Simulation summary

At the HSE03 level, an isolated sheet of GaAlSe₃ (gallium aluminum selenide) shows a calculated max. energy gap near EF of 2.522 eV and a calculated E_LUMO − E_HOMO of 2.522 eV.
At the hybrid DFT (HSE06) level, As substituting for Ge (site 1 of 6) in Ge11Si (C2) (1 in 44) shows a calculated max. energy gap near EF of 0.617 eV and a calculated E_LUMO − E_HOMO of 0.000 eV.
At the hybrid DFT (HSE06) level, Sb substituting for Te (next to 1 Ba, 2 Ca and 3 Sr) in BaSr2CaTe4 (P2/m) (1 in 16) shows a calculated max. energy gap near EF of 1.216 eV, a calculated E_LUMO − E_HOMO of 0.692 eV, a total spin magnetic moment of the cell of 1 μB and a largest local spin magnetic moment μ_spin of 0.541 μB.
At the hybrid DFT (HSE06) level, a vanadium-on-Te substitution in Li2 O6 Si1 Te1 (R3) (1 in 7) shows a calculated max. energy gap near EF of 3.233 eV, a calculated E_LUMO − E_HOMO of 0.720 eV, a total spin magnetic moment of the cell of 1 μB and a largest local spin magnetic moment μ_spin of 0.269 μB.
According to DD-r2SCANH, Li₂MnF₅ (lithium manganese fluoride) (C2/c) has a calculated max. energy gap near EF of 7.601 eV, a calculated E_LUMO − E_HOMO of 7.601 eV and a largest local spin magnetic moment μ_spin of 3.537 μB.
As measured, TiO2 (Pbcn) has a band gap of 3.18 eV (powder, nanostructure, valence-loss EELS and UV-VIS diffuse reflectance). According to HSE12, In_{Ti} in columbite titanium dioxide (1 in 16) (remark: doubtful) has a calculated max. energy gap near EF of 2.506 eV.
As measured, undoped Bi2OS2 (tetragonal layered, CeOBiS2 type, P4/nmm) has a band gap of 0.99 eV (powder, diffuse reflectance). At the HSE06+D3 level, Sb substituting for Bi (4-fold site) in Bi2OS2 (P4/nmm) (5% Sb) (remark: doubtful: differences from other cells or methods may come from unequal k-meshes, smearings or other settings) shows a calculated max. energy gap near EF of 1.321 eV and a calculated E_LUMO − E_HOMO of 1.321 eV.
According to hybrid DFT (HSE06), InGaAl₃N₅ (indium gallium aluminum nitride) (Cm) has a calculated max. energy gap near EF of 3.148 eV and a calculated E_LUMO − E_HOMO of 3.148 eV.
At the DFT (PBEsol) level, Si_{N} (next to 1 Al and 3 Ga) in InGa₅Al₂N₈ (indium gallium aluminum nitride) (P4̄m2) (1 in 16) (remark: doubtful) shows a calculated max. energy gap near EF of 0.532 eV.
At the r2SCAN+D3(BJ) level, a neutral H interstitial in Ga4GeSiO10 (P-1) (32-atom cell) shows a calculated max. energy gap near EF of 3.518 eV and a calculated E_LUMO − E_HOMO of 0.000 eV.
According to DD-r2SCANH+SOC, Sr₂MoO₅ (strontium molybdenum oxide) (C2/m) has a calculated max. energy gap near EF of 5.361 eV and a calculated E_LUMO − E_HOMO of 5.361 eV.
According to DFT-LDA, Na3InP2O8 (C2/m) has a calculated max. energy gap near EF of 3.415 eV and a calculated E_LUMO − E_HOMO of 3.415 eV.
According to vdW-DF3-opt2, Ga substituting for In in BaInSnH (P3m1) (11.1% Ga) has a calculated max. energy gap near EF of 0.202 eV and a calculated E_LUMO − E_HOMO of 0.202 eV.
At the HSE06+D3(BJ) level, Te substituting for S (site 2 of 5) in Sn3Ge2S5Se5 (P1) (1 in 10) shows a calculated max. energy gap near EF of 0.749 eV and a calculated E_LUMO − E_HOMO of 0.749 eV.
According to hybrid DFT (HSE06), neutral Rbᵢ in Rb₂NaInF₆ (rubidium sodium indium fluoride) (Fm3̄m) (30-atom cell) (remark: doubtful: a missing or small moment may come from starting with too little spin, or none) has a calculated max. energy gap near EF of 5.860 eV and a calculated E_LUMO − E_HOMO of 0.000 eV.
At the DFT (r2SCAN) level, Zn substituting for In (site 1 of 2) in ThIn2PbTe4 (P2/m) (1 in 8) shows a calculated max. energy gap near EF of 0.430 eV and a calculated E_LUMO − E_HOMO of 0.000 eV.
At the hybrid DFT (HSE06) level, neutral Seᵢ in RbNaSe (rubidium sodium selenide) (P4/nmm) (24-atom cell) shows a calculated max. energy gap near EF of 2.869 eV and a calculated E_LUMO − E_HOMO of 2.869 eV.
At the r2SCANh level, Lu_{La} (6-fold site) in La₃AgO₆ (lanthanum silver oxide) (P2/m) (1 in 12) (remark: doubtful) shows a calculated max. energy gap near EF of 2.214 eV.
At the DFT (PBEsol) level, Sn_{Al} (site 1 of 4) in Al2 Ga2 N1 P3 (Pm) (1 in 8) shows a calculated max. energy gap near EF of 0.547 eV and a calculated E_LUMO − E_HOMO of 0.000 eV.
According to hybrid DFT (HSE06), Al4 As1 Ga1 P4 (I4̄) has a calculated max. energy gap near EF of 2.259 eV and a calculated E_LUMO − E_HOMO of 2.259 eV.
According to r2SCAN+D4, As2 Ga3 N1 (C222₁) has a calculated max. energy gap near EF of 0.627 eV and a calculated E_LUMO − E_HOMO of 0.627 eV.
According to DFT (r2SCAN), Ga_{Si} in N2 Si1 (Pa3̄) (1 in 8) has a calculated max. energy gap near EF of 5.125 eV and a calculated E_LUMO − E_HOMO of 0.000 eV.
According to hybrid DFT (HSE06), neutral Va_{Cd} (site 1 of 3) in Cd5 S3 Se3 Zn1 (R3) (24-atom cell) (remark: doubtful: the moment doesn't fit the electron count, so bands are partly filled on this k-mesh) has a calculated max. energy gap near EF of 1.356 eV, a calculated E_LUMO − E_HOMO of 0.000 eV, a total spin magnetic moment of the cell of 1 μB and a largest local spin magnetic moment μ_spin of 0.245 μB.
At the hybrid DFT (HSE06) level, Mg_{Li} in Li1 O8 Sb3 (P2₁/c) (1 in 4) shows a calculated max. energy gap near EF of 2.643 eV and a calculated E_LUMO − E_HOMO of 0.000 eV.
At the DD-RSH-CAM level, CaTi2O4-type magnesium aluminate shows a calculated max. energy gap near EF of 9.336 eV and a calculated E_LUMO − E_HOMO of 9.336 eV.
According to SOGGA11, P substituting for Se (site 2 of 2) in LaLuCu2O2Se2 (P4mm) (1 in 8) has a calculated max. energy gap near EF of 1.069 eV and a calculated E_LUMO − E_HOMO of 0.000 eV.
At the DFT (PBEsol) level, neutral Va_{Ba} in Ba4 P2 S1 (I4₁/amd) (28-atom cell) shows a calculated max. energy gap near EF of 0.938 eV and a calculated E_LUMO − E_HOMO of 0.000 eV.
As measured, Sc2Se3 (Fddd) has a band gap of 2.13 eV. At the mBJ level, scandium(III) selenide (Sc₂Se₃) (C2/m) shows a calculated max. energy gap near EF of 1.214 eV and a calculated E_LUMO − E_HOMO of 1.214 eV.
At the DD-r2SCANH level, neutral Va_{F} (site 3 of 3) in Cs₃CuF₆ (cesium copper fluoride) (P1̄) (30-atom cell) (remark: doubtful) shows a calculated max. energy gap near EF of 5.251 eV.
According to r2SCAN0, neutral Va_{S} (site 1 of 2) in S2 Se8 Sn4 Ti1 (P3m1) (45-atom cell) has a calculated max. energy gap near EF of 1.640 eV and a calculated E_LUMO − E_HOMO of 1.640 eV.
At the DFT (PBEsol) level, indium dibromide (InBr₂) (Pnna) shows a calculated max. energy gap near EF of 1.880 eV and a calculated E_LUMO − E_HOMO of 1.880 eV.
According to HISS, B1 Ga4 N1 P4 (Cm) has a calculated max. energy gap near EF of 1.581 eV and a calculated E_LUMO − E_HOMO of 1.581 eV.